Computed values

With GGA-PBEsol, we obtain for ilmenite-type MgGeO3 in R-3 (+3% biaxial strain in the (10-10) plane, other dimensions held) (remark: without LO-TO splitting) a highest Γ-point phonon frequency of 646 cm-1. As measured, unstrained MgGeO3 (R-3) has a highest zone-centre phonon of 719 cm⁻¹ (powder, 293 K, Raman spectroscopy).
With GGA-PBEsol, we obtain for magnesium metasilicate post-perovskite (under +1.12% shear between [010] and [100]) (remark: without LO-TO splitting) a highest Γ-point phonon frequency of 803 cm-1. Experimentally, unstrained MgSiO3 (R-3) has a highest zone-centre phonon of 802 cm⁻¹ (powder, 293 K, Raman spectroscopy).
Calculations on ScIrRhGa in F-43m with BEEF-vdW (remark: without LO-TO splitting) yield a highest Γ-point phonon frequency of 263 cm-1.
With HSE06 hybrid DFT, we obtain for Cu3 Se3 Te1 V1 in R3m, #160 (at the lattice parameters of Cu3VS3Te) (remark: without LO-TO splitting) a highest Γ-point phonon frequency of 363 cm-1.
Calculations on Cd1 O6 Sn2 Zn1 in R3, #146 (at the lattice parameters of CoZnSn2O6) with GGA-PBEsol (remark: without LO-TO splitting) yield a highest Γ-point phonon frequency of 662 cm-1.
With PET-OMat-S (machine-learned potential), we obtain for La4 P3 Sb1 in Cmmm, #65 (remark: without LO-TO splitting) a highest Γ-point phonon frequency of 245 cm-1.
With PET-OMat-S (machine-learned potential), we obtain for K1 S2 Tl1 in P-6m2, #187 (remark: without LO-TO splitting) a highest Γ-point phonon frequency of 448 cm-1.
With HISS, we obtain for TaRhRuCu in F-43m (remark: without LO-TO splitting) a highest Γ-point phonon frequency of 215 cm-1.